First-principles data

Within DD-r2SCANH, Sc2VPO8 (I-4m2) (at 6 GPa) is found to have a calculated VBM–CBM gap of 5.40 eV. In experiments on ScV0.5P0.5O4 (alloy, I41/amd) at ambient pressure, the band gap is 3.46 eV (295 K, diffuse reflectance).
Within r2SCAN0, Ga5NPAs3 (P1, triclinic) (P1 order with 45% unlike pairs) is found to have a calculated VBM–CBM gap of 1.54 eV.
phosphorus trifluoride (Ama2, orthorhombic) (at 4 GPa) was studied in HSE06+D3, where its calculated VBM–CBM gap equals 7.31 eV.
CO2 (P42/mnm) (started as P42/mnm) was studied in DFT (LDA), where its calculated VBM–CBM gap equals 6.51 eV.
ReMo3S7Se (P3m1, trigonal) was studied in HSE06+D3(BJ), where its calculated VBM–CBM gap equals 0.00 eV.
dhcp aluminum (P6_3/mmc, hexagonal) (+2.25% biaxial strain in the (0001) plane) was studied in DFT-PBEsol, where its calculated VBM–CBM gap equals 0.00 eV. Measurements on unstrained Al (Fm-3m) find a band gap of 0 eV (a metal, no gap).
Within MS-B86bl, ZrAgGe2 (P4/nmm, tetragonal) (on the lattice of ZrCuGe2) is found to have a calculated VBM–CBM gap of 0.00 eV.
Nb2ReS4Se2 (P3m1, trigonal) was studied in HSE06+D3(BJ), where its calculated VBM–CBM gap equals 0.00 eV.
2H-MoTe2 (P63/mmc) (+4.5% shear strain between [11-20] and [0001]) was studied in r2SCAN+rVV10, where its calculated VBM–CBM gap equals 0.86 eV. Measurements on unstrained MoTe2 (P63/mmc) find a band gap of 1.0 eV (single crystal, resistivity versus temperature).
C10H4F3NO2S (P2_1/c, monoclinic) (at 6 GPa) was studied in DFT (LDA), where its calculated VBM–CBM gap equals 2.52 eV.
FePd2Se2 (Ibam, orthorhombic) (-1.6% uniaxial strain along [010]) was studied in DFT-HSE06, where its calculated VBM–CBM gap equals 0.00 eV.
Within DD-r2SCANH, C4H8N10O8 (P-1, triclinic) (+3% biaxial strain in the (001) plane, other dimensions held) is found to have a calculated VBM–CBM gap of 5.53 eV.